Calculated properties

DFT-r2SCAN gives Cu2HgGeS4 [C2] a volume of 20.0 Å³ per atom. In the lab, Cu2HgGeS4 (I-42m) shows a volume of 19.84 Å³/atom (diffraction).
r²SCAN+SOC predicts that Fr3RbCu4 [Pmmm] has a volume of 39.6 Å³ per atom.
DFT-PBEsol gives Nb7Ni6 mu phase (at p = 5 GPa) a volume of 13.7 Å³ per atom.
MACE-MPA-0 (machine-learned potential) predicts that SbInO3 [Cm] has a volume of 16.6 Å³ per atom.
PET-OMat-S+D3(BJ) (machine-learned potential) gives n = 2 Ruddlesden–Popper Sr3Ti2O7 (biaxial ε_∥ = -4.5%, (110) plane) a volume of 12.2 Å³ per atom. Experimentally, unstrained Sr3Ti2O7 (I4/mmm) has a volume of 12.92 Å³/atom (diffraction).
WC predicts that ordered Cd0.75Zn0.25S [R-3m] (at p = 12 GPa) has a volume of 16.9 Å³ per atom.
DFT-r2SCAN gives RbSc5Te4Se4 [Cm] (biaxial ε_∥ = +2.4%, (001) plane) a volume of 30.0 Å³ per atom.
HSE06+D3 predicts that C6H3I2NSe3 [P-1] (under uniaxial strain of -1.5% in the [010] direction) has a volume of 19.3 Å³ per atom.
SevenNet-0 (machine-learned potential) gives CoCu4In [F-43m] a volume of 13.4 Å³ per atom.
vdW-DF2 gives Ag2ZnSi2 [C2/m] (remark: doubtful: this method may have relaxed the cell to another structure than the given one) a volume of 21.4 Å³ per atom.
DFT-PBEsol predicts that VIr4Ni3 [I4/mmm] has a volume of 12.6 Å³ per atom.
DFT-HSE06 gives Pb2MgCdSn2Se6 [C2] (-1.5% biaxial strain in the (010) plane) a volume of 25.8 Å³ per atom.
mBEEF predicts that hcp elemental iron has a volume of 9.7 Å³ per atom. Experiment gives Fe (Im-3m) a volume of 11.64 Å³/atom (10 K, diffraction).
TM predicts that HfFe2 [Fd-3m] (parallel spins) has a volume of 13.8 Å³ per atom.
WC predicts that Cs2AgRhF6 [Fm-3m] has a volume of 16.6 Å³ per atom.
PET-OMat-S (machine-learned potential) predicts that PbMoF6 [Fm-3m] has a volume of 22.2 Å³ per atom.
DFT (LDA) predicts that Fe3Ge2 [R-3m] (spins parallel) has a volume of 12.5 Å³ per atom.
DFT-PBEsol predicts that Hf5Mn3 [P4/mmm] has a volume of 16.7 Å³ per atom.
DFT-HSE06 predicts that Ba2AlNbO6 [Fm-3m] has a volume of 12.5 Å³ per atom.
DFT-r2SCAN gives NbVRu3Pb2 [R3m] a volume of 17.6 Å³ per atom.
SevenNet-0 (machine-learned potential) predicts that Ni2In3 [P-3m1] (under uniaxial strain of -0.75% in the [11-20] direction) has a volume of 18.1 Å³ per atom. Measurements on unstrained Ni2In3 (P-3m1) find a volume of 17.65 Å³/atom (diffraction).
DFT-PBEsol predicts that GaAl4N2P3 [R3m] (biaxial ε_∥ = +1.6%, (10-10) plane) has a volume of 16.6 Å³ per atom.
DFT-r2SCAN gives NaHfPO5 [C2/c] (remark: doubtful: two programs disagree under PBEsol) a volume of 12.5 Å³ per atom.
PET-OMAD-S (machine-learned potential) gives Al3Sc2In2N7 [I4/mmm] (biaxial ε_∥ = +1.5%, (001) plane) a volume of 10.7 Å³ per atom.